Q: What does r2SCAN give for Cu7Si in Fm-3m?
A: The E_f is -0.04 eV/atom.

Q: What does r²SCAN+rVV10 give for ScCo3C in No. 221?
A: The E_f is -0.18 eV/atom.

Q: What does r2SCAN give for Mn2CoAl2B2 in No. 65?
A: The E_f is -0.44 eV/atom.

Q: What does r²SCAN+U give for BaDyFe4O7 in No. 1?
A: The E_f is -2.23 eV/atom.

Task: estimate the r2SCAN result for Sc5Pb3 in No. 193.
Answer: E_f -0.60 eV/atom
As measured, it has a formation enthalpy of -490.4 kJ/mol, or -0.6353 eV/atom (high-temperature direct synthesis calorimetry).

Q: What does r2SCAN give for tungsten tetraboride in No. 194?
A: The E_f is -0.24 eV/atom.

Q: What does r²SCAN+rVV10 give for CrB-type VB in Cmcm?
A: The E_f is -0.93 eV/atom.
In the lab, VB (Cmcm) shows a formation enthalpy of -138.49 kJ/mol (298 K).

Q: What does PBEsol give for B11 TiAu in No. 129?
A: The E_f is -0.47 eV/atom.

Q: What does r2SCAN give for Ca2BiVO6 in No. 36?
A: The E_f is -2.70 eV/atom.

Q: What does r2SCAN give for Cr2Mn3Ga in P-3m1?
A: The E_f is -0.09 eV/atom.

Q: What does r²SCANh give for BaSrTi2O6 in I4mm?
A: The E_f is -3.45 eV/atom.

Q: What does r²SCAN+rVV10 give for P4Se3S3 in No. 26?
A: The E_f is 0.01 eV/atom.

Task: estimate the r²SCANh result for ScAl3N4 in No. 38.
Answer: E_f -1.59 eV/atom

Q: What does r2SCAN give for SrMoO3 in Pnma?
A: The E_f is -2.64 eV/atom.
In experiments on SrMoO3 (Pm-3m), the formation enthalpy is -1280 kJ/mol.

Task: estimate the r²SCAN+D4 result for Ta2NbS6 in No. 162.
Answer: E_f -1.20 eV/atom

Task: estimate the r2SCAN result for PtZr7O16 in No. 1.
Answer: E_f -3.31 eV/atom